Computed values

| crystal | symmetry | system | functional | remark | result | expt. |
|---|---|---|---|---|---|---|
| W2SSe3 | P2_1/m, #11 | - | r²SCAN+rVV10 | - | atomic volume 20.1 Å3/atom | - |
| SnSiC2 | P6_3mc, #186 | -1.5% uniaxial strain along [0001], other dimensions held | DFT-PBEsol | doubtful: it includes the strain energy of another functional's geometry | elastic strain energy 0.350 meV/atom | - |
| orthorhombic GeS | - | - | r²SCAN+rVV10 | - | calculated E_g^dir 1.264 eV | smallest direct gap 1.6 eV (single crystal, room-temperature absorption) |
| Ta2Si3C5 | P3m1, #156 | +1.5% uniaxial strain along [0001] | DFT-PBE | - | N(E) within ~0.2 eV of E_F 0.236 states/eV per atom; elastic strain energy 3.088 meV/atom; uniaxial tensile stress (negative in compression) 5.431 GPa | - |
| GaTe | - | sheet, +6% biaxial strain in its plane | HSE06@PBE | - | calculated E_g 1.30 eV | - |
| GeSi5 | P3m1, #156 | +1% uniaxial strain along [0001] | GFN1-xTB (tight binding) | - | atomic volume 22.5 Å3/atom | - |
| AlGa2P3 | I-4m2 | +3% biaxial strain in the (001) plane, other dimensions held | GW (G0W0 from PBE) | - | calculated E_g 2.06 eV | - |
| InGaSe2 | R3m, #160 | - | r²SCAN+D3(BJ) | - | m_e* 0.13 m₀ | - |
| CoAgSn2 | Pmn2_1, #31 | - | DFT-PBEsol | - | formation energy from the elements 0.06 eV per atom | - |
| CrF2 | P2_1/c, #14 | +2.4% biaxial strain in the (100) plane, other dimensions held | PBE+D3(BJ) | - | highest spin moment of any atom 3.077 Bohr magnetons; elastic strain energy 6.947 meV/atom; ⟨σ_∥⟩ (tension positive) 3.464 GPa | unstrained CrF2 (P21/c): ordered moment 3.96 μB (for Cr, 4.2 K) |
| Zn4SSe2Te | P3m1, #156 | - | SevenNet-0 (machine-learned potential) | - | G_Hill 19.41 GPa; polycrystalline Young's modulus (Hill) 52.12 GPa; elastic constant C11 81.72 GPa; elastic constant C12 46.32 GPa; elastic constant C13 36.23 GPa; elastic constant C33 95.71 GPa | - |
| HfTiS2Se2 | - | sheet, +2% biaxial strain in its plane | PET-OMat-S (machine-learned potential) | - | elastic strain energy 7.457 meV/atom; average in-plane stress (tensile positive) 1.545 N/m | - |
| W2Mo2S3Te5 | Pm, #6 | +0.75% uniaxial strain along [100] | optB88-vdW | - | hole eff. mass (directional harmonic avg.) 1.753 m₀; elastic strain energy 0.544 meV/atom; uniaxial tensile stress (negative in compression) 0.963 GPa | - |
| ZnGaAlSe4 | I-4, #82 | at 0.5 GPa | DFT-r2SCAN | without LO-TO splitting | highest-frequency Γ mode without LO–TO splitting 371 cm-1 | - |
| Pb2HgSeTe2 | P-3m1, #164 | - | DFT-PBE | - | atomic volume 31.5 Å3/atom | - |
| In7AlP7As | Pm, #6 | +1% biaxial strain in the (001) plane | MACE-MPA-0 (machine-learned potential) | - | elastic strain energy 2.206 meV/atom; ⟨σ_∥⟩ (tension positive) 1.335 GPa | - |